{"compound": "Ca2Cu2Si", "space_group": "Immm", "method": "DFT-r2SCAN", "incompressibility [GPa]": 62}
{"compound": "Mg2Pt3Sn2", "space_group": "P-4m2", "method": "DFT-r2SCAN", "average volume per atom [Å³/atom]": 19}
{"compound": "In4O12Sn3", "space_group": "P-1, triclinic", "method": "DFT-HSE06", "calculated band gap [eV]": 2.8, "lab value": "In4O12Sn3 (phase not stated): optical gap 3.5 eV (film, 1e+21 carriers per cm³, 298 K, rough value, sputtered at room temperature, degenerate n-type, optical transmission)"}
{"compound": "CuP2", "space_group": "P21/c", "method": "DFT-r2SCAN", "formation energy per atom [eV per atom]": -0.2, "lab value": "formation enthalpy -29 kcal/mol (298 K)"}
{"compound": "ordered Hf0.75Ti0.25N", "space_group": "Pm-3m, cubic", "method": "DFT-r2SCAN", "net spin moment [μB/atom]": 0.0}
{"compound": "Mg3NbRh4(010) surface", "space_group": "Pmmm, orthorhombic", "method": "DFT-r2SCAN", "surface energy per unit area [J/m2]": 1.8}
{"compound": "SiTe", "space_group": "Cmc2_1, orthorhombic", "method": "derived from diffusion Monte Carlo on cohesion (with LDA's fixed nodes) and from the RPA on formation and cohesion (on r²SCAN's orbitals)", "RPA underbinding in the cohesive energy [eV per atom]": 0.19}
{"compound": "Ca2CuIn3(31-2) surface", "space_group": "Cm, monoclinic", "method": "DFT-r2SCAN", "surface energy per unit area [J/m2]": 0.7}
{"compound": "B2 CaCd", "method": "DFT-r2SCAN", "net spin moment [μB/atom]": 0.0}
{"compound": "AlFe3Ho2(21-31) surface", "space_group": "R-3m, rhombohedral", "method": "DFT-r2SCAN", "surface energy per unit area [J/m2]": 1.6}
{"compound": "Na13Pb2(102) surface", "space_group": "P-1, triclinic", "method": "DFT-r2SCAN", "remark": "perhaps lowered by a distortion", "surface energy per unit area [J/m2]": 0.2}
{"compound": "La12Co5In", "space_group": "Immm", "method": "DFT-r2SCAN", "density ρ [g/cm^3]": 6.70, "decomposition energy ΔEd (compound minus competing phases) [meV atom⁻¹]": 32, "cohesion energy [eV per atom]": 4.17, "density of states at the Fermi level [per eV per atom]": 0.65}
{"compound": "ordered Ta3W1.5Mo0.5", "space_group": "P2_1/m, monoclinic", "method": "DFT-r2SCAN", "average volume per atom [Å³/atom]": 17}
{"compound": "S2Tl3", "space_group": "Pm, monoclinic", "method": "r²SCAN+rVV10", "formation energy per atom [eV per atom]": -0.4}
{"compound": "Fe3RhTi4", "space_group": "P4/mmm, tetragonal", "method": "r²SCAN+DMFT at 600 K with a fixed double counting, paramagnetic", "paramagnetic DMFT band gap [eV]": 0.0, "DMFT mass enhancement 1/Z": 1.31, "γ_DMFT per f.u. [mJ/(mol K²)]": 16.0, "equal-time local moment from DMFT [μ_B]": 1.626, "DMFT persistent local moment [μ_B]": 0.25}
{"compound": "L21 AlAu2Mn", "method": "DFT-r2SCAN", "G-modulus [GPa]": 26, "Young's modulus E [GPa]": 74}
{"compound": "LiO10V4", "space_group": "P1, triclinic", "method": "r²SCAN+U", "incompressibility [GPa]": 31}
{"compound": "AlNi6Sn", "space_group": "P4/mmm, tetragonal", "method": "r²SCAN+DMFT at 600 K with a fixed double counting, paramagnetic", "paramagnetic DMFT band gap [eV]": 0.0, "largest long-time local moment (z component, paramagnetic DMFT) [μ_B]": 0.20}
{"compound": "Bi3O5(11-1) surface", "space_group": "C2/m, monoclinic", "method": "r²SCAN+rVV10", "remark": "perhaps lowered by a distortion", "surface energy per unit area [J/m2]": 0.5}
{"compound": "CdGeO3 ilmenite", "space_group": "R-3, rhombohedral", "method": "AFQMC on cohesion (against r²SCAN)", "AFQMC correction to the cohesive energy [eV per atom]": 0.02}
{"compound": "Sr2Ga2O5", "space_group": "Pbca", "method": "DFT-r2SCAN", "net spin moment [μB/atom]": 0.0}
{"compound": "ZrIrZn", "space_group": "Cmcm", "system": "(011) surface", "method": "DFT-r2SCAN", "surface energy per unit area [J/m2]": 1.8}
{"compound": "KO2Sn", "space_group": "P-1, triclinic", "method": "DFT-r2SCAN", "incompressibility [GPa]": 33}
{"compound": "Mn4Ni2O12Zn3", "space_group": "C2/c, monoclinic", "method": "r²SCAN+U", "average volume per atom [Å³/atom]": 10}
{"compound": "Ga2HfPd", "space_group": "Pnma, orthorhombic", "method": "DFT-r2SCAN", "net spin moment [μB/atom]": 0.0}
{"compound": "Ti5VIr6", "space_group": "Immm", "method": "DFT-r2SCAN", "G-modulus [GPa]": 109, "Young's modulus E [GPa]": 285}
{"compound": "HoNiO3", "space_group": "Pnma", "method": "DFT-r2SCAN", "remark": "4f moments left out", "largest atom-resolved magnetic moment [μ_B]": 0.94, "magnetization [T]": 0.22, "Fermi-level spin polarization magnitude [%]": 100, "energy of the lowest non-ferromagnetic order relative to the ferromagnetic state [meV per magnetic atom]": 38}
{"compound": "OsReTa2(111) surface", "space_group": "Fm-3m, cubic", "method": "DFT-r2SCAN", "surface energy per unit area [J/m2]": 3.3}
{"compound": "Sr3Ir4Si4", "space_group": "I-43m", "method": "DFT-r2SCAN", "formation energy per atom [eV per atom]": -0.9}
{"compound": "F6InLiTl2", "space_group": "Fm-3m, cubic", "method": "DFT-r2SCAN", "calculated band gap [eV]": 4.5}
{"compound": "CuLi2O8W2", "space_group": "P-1, triclinic", "method": "r²SCAN+U", "largest atom-resolved magnetic moment [μ_B]": 0.73, "magnetization [T]": 0.00, "energy of the lowest non-ferromagnetic order relative to the ferromagnetic state [meV per magnetic atom]": -1, "lab value": "ordered moment 0.65 μB (for Cu, at 1.5 K, by neutron diffraction, on a polycrystal)"}
{"compound": "antiperovskite NNd3Sn", "method": "DFT-r2SCAN", "G-modulus [GPa]": 54, "Young's modulus E [GPa]": 133}